At the DFT-PBEsol level, MoN2 (space group P-6m2) (at 2.5 GPa) shows a volume of 9 Å³ per atom.
According to DFT-PBEsol, tetragonal MoRh2Al (space group I4/mmm) has a lowest optical phonon at the zone centre (negative if imaginary) of 109.5 cm⁻¹.
At the optB86b-vdW level, tetragonal ordered Co2Si0.5Ge0.5 (space group P4/mmm) (remark: doubtful) shows a net moment of 0.1 μB per atom.
According to PET-OMAD-S+D3(BJ) (machine-learned potential), tetragonal SnC (tin carbide) (space group P42/mnm) has a lowest optical phonon at the zone centre (negative if imaginary) of 41.83 cm⁻¹.
At the DFT-PBEsol level, TaIr (space group Pnma) shows a volume of 16 Å³ per atom. As measured, TaIr (Pmma) has a volume of 15.47 Å³/atom (diffraction).
According to TM, TaCu (space group P-6m2) (on the lattice of TaAl) has a density of states within about 0.2 eV of the Fermi level of 0.656 states/eV per atom and a mean Fermi velocity of 4.021 10⁵ m/s.
According to MS2, orthorhombic ordered AlAs0.25P0.75 (space group Amm2) has a theoretical band gap of 1.7 eV.
According to PET-MAD-S 1.6 (machine-learned potential), cubic CaAgCu4 (space group F-43m) has a shear modulus (Hill average) of 37.85 GPa, a Young's modulus (Hill average) of 97.98 GPa, an elastic constant C11 of 124.5 GPa, an elastic constant C12 of 56.93 GPa, an elastic constant C44 of 40.82 GPa and a Poisson's ratio (Hill average) of 0.294.
At the DFT (r2SCAN) level, famatinite Cu3SbS4 (space group I-42m) (remark: without LO-TO splitting) shows a top optical phonon of 317 cm⁻¹. Experimentally, Cu3SbS4 (I-42m) has a highest zone-centre phonon of 340 cm⁻¹ (nanostructure, micro-Raman).
According to hybrid DFT (HSE06), PbGaAlTe4 (space group P4/nbm) has an energy of formation of -0.5 eV per atom.
According to r2SCAN+D3(BJ), 4H-tin disulfide (space group P63mc) (uniaxial [11-20] strain of -1.2%) has a mean transverse strain of 0.322 %.
At the PET-OMat-S (machine-learned potential) level, tetragonal La2Cr2O3Se2 (space group I4/mmm) (remark: not the ground state) shows a shear modulus (Hill average) of 22.01 GPa, a Young's modulus (Hill average) of 59.98 GPa, an elastic constant C11 of 181.7 GPa, an elastic constant C12 of 63.70 GPa, an elastic constant C13 of 43.21 GPa and an elastic constant C33 of 71.37 GPa.
At the r2SCAN+rVV10 level, Ta5Mo (space group P4/mmm) shows a volume of 17 Å³ per atom.
According to DFT-PBEsol, trigonal CaZrP2O8 (space group P-3m1) has an elastic constant C33 of 114.0 GPa, an elastic constant C44 of 51.60 GPa, a Poisson's ratio (Hill average) of 0.275, a longitudinal speed of sound in a polycrystal of 6.574 km/s, a transverse speed of sound in a polycrystal of 3.663 km/s and an elastic Debye temperature of 514.7 K.
According to DFT (r2SCAN), MgHg3Se3Te (space group Pmm2) has a volume of 30 Å³ per atom.
According to DFT-PBEsol, orthorhombic ordered Mg0.25Cd0.75Te (space group Amm2) has a volume of 34 Å³ per atom.